First-principles data

AlInN2(010) [Pna21, #33], 16.6 Å thick
functional: r2SCAN
electron affinity: 4.02 eV

Ge4Te3Se, nanosheet
functional: PBE
electron affinity: 3.38 eV

Sr2CN2Cl2(010) [C2/m, #12], 6.3 Å thick
functional: r2SCAN+D4
electron affinity: 1.15 eV

BiKS2(11-20) [R-3m, #166], 4.2 Å thick
functional: PBE
electron affinity: 2.18 eV

CuScS2(11-20) [P3m1, #156], 9.3 Å thick
functional: PBE
electron affinity: 3.82 eV

Sr2OS [R-3m], (11-20) surface, 5.9 Å film
functional: PBEsol
electron affinity: 2.32 eV

ZnI2, S-for-I substitution in a sheet, sublattice concentration 1/24
functional: PBEsol
electron affinity: 5.44 eV

CdMgTe2(11-20) [R3m, #160], 9.3 Å thick
functional: PBE+D3
electron affinity: 3.73 eV

Ga2In3As4Sb(100) [Imm2, #44], 6.4 Å thick
functional: PBE
electron affinity: 4.30 eV

LiGaS2 [P3m1], (11-20) surface, 15.2 Å film
functional: PBE
electron affinity: 4.35 eV

Al2GaPAs2(11-20) [P3m1, #156], 5.9 Å thick
functional: PBE+D3(BJ)
electron affinity: 5.01 eV

Al5PAs3Sb(010) [Imm2, #44], 8.2 Å thick
functional: PBEsol
electron affinity: 4.21 eV

In4AlN2Sb3 [R3m], (11-20) surface, 4.1 Å film
functional: PBEsol
electron affinity: 3.94 eV

wurtzite AlAs [P63mc], (11-20) surface, 8.0 Å film
functional: RPBE
electron affinity: 3.56 eV
lab value: AlAs (F-43m): electron affinity = 3.5 eV (approximate value)

Ga2SeS [P63mc, #186], nanosheet, 4 monolayers
functional: r2SCAN+rVV10
remark: doubtful
electron affinity: 3.65 eV

MoW2S3Se3, nanosheet
functional: PBEsol
remark: doubtful
electron affinity: 3.62 eV

Hg2SSe(10-10) [P63mc, #186], 3.8 Å thick
functional: PBE
electron affinity: 4.83 eV

molysite (FeCl3), nanosheet, 2 monolayers
functional: r2SCAN+rVV10
remark: not the ground state
electron affinity: 6.56 eV

HfZrTiSnS8, sheet
functional: HSEsol
electron affinity: 5.46 eV

monoclinic InSe [C2/m, #12], nanosheet, 4 monolayers
functional: PBE+D3(BJ)
electron affinity: 4.19 eV
lab value: InSe (layered, R3m): electron affinity = 4.45 eV (few layers)

ZB GaAs(110), 10.1 Å thick
functional: WC
electron affinity: 4.21 eV
lab value: electron affinity = 4.07 eV (single crystal, (110) face, photoelectric threshold minus gap)

ScInO3(100) [C2/m, #12], 17.5 Å thick
functional: PBE
electron affinity: 4.14 eV

GeSb2SeTe3 [R3m], sheet, 2 layers
functional: LDA
remark: doubtful: the k-points may have missed a band edge, or a crossing of bands
electron affinity: 3.82 eV

HfO2, (100) slab, thickness of about 10 Å, with substitution of the outermost O by S
functional: PBE
electron affinity: 4.57 eV